Simulation summary

At the optB86b-vdW level, a 2D form of β-indium monoselenide (thickness of 3 layers) shows an electron affinity χ of 4.86 eV. Experimentally, InSe (layered, R3m) has an electron affinity of 4.45 eV (few layers).

At the GGA-PBEsol level, neutral Sn_{i} in zinc blende SiSn (in the tin-rich limit, using a cell of 32 atoms) shows a defect formation enthalpy ΔH_f of 2.77 eV.